Calculated properties

Formula, Symmetry, Functional, Atomic volume [Å³ per atom], measured
CsRbH2, R-3m, DFT (PBEsol), 28.0, -
HfO6Sr2Zr, "I4/m, #87", DFT (PBEsol), 13.6, -
scheelite-type MoO4Sr, -, DFT (r2SCAN), 14.6, "volume 14.64 Å³/atom (298 K, diffraction)"
AsPPd, "Cc, #9", PET-OMat-S (machine-learned potential), 18.9, -
O3SnZn, "C2/m, #12", rigid-ion Morse (force field), 12.1, -
CuNiZn2S8, P-1, DFT (PBEsol), 15.9, -
HfSiO4, Pmmm, DFT (PBE), 10.6, HfSiO4 (I41/amd): volume 10.73 Å³/atom (diffraction)
L10 MnGa, P4/mmm, DFT (PBE), 13.5, -
Co2Al, P-3m1, DFT (PBEsol), 11.1, -
CoFe2, "Fmmm, #69", PET-OMat-S (machine-learned potential), 11.5, -
ordered W0.5Mo0.5O2, "Cm, #8", CHGNet 0.3.0+D3(BJ) (machine-learned potential), 12.5, -
L12 NdPt3, -, MACE-MPA-0 (machine-learned potential), 18.7, volume 16.72 Å³/atom (diffraction)
hexagonal GaInO3, "P6_3/mmc, #194", PET-OMat-S (machine-learned potential), 12.0, volume 11.42 Å³/atom (diffraction)
Ge3La2NiPd3Zn3, "P3m1, #156", PET-OMat-S (machine-learned potential), 18.4, -
CdInSb2Sr, "P3m1, #156", DFT (PBEsol), 30.8, -
SiCO4, Cc, DFT (PBE), 12.5, -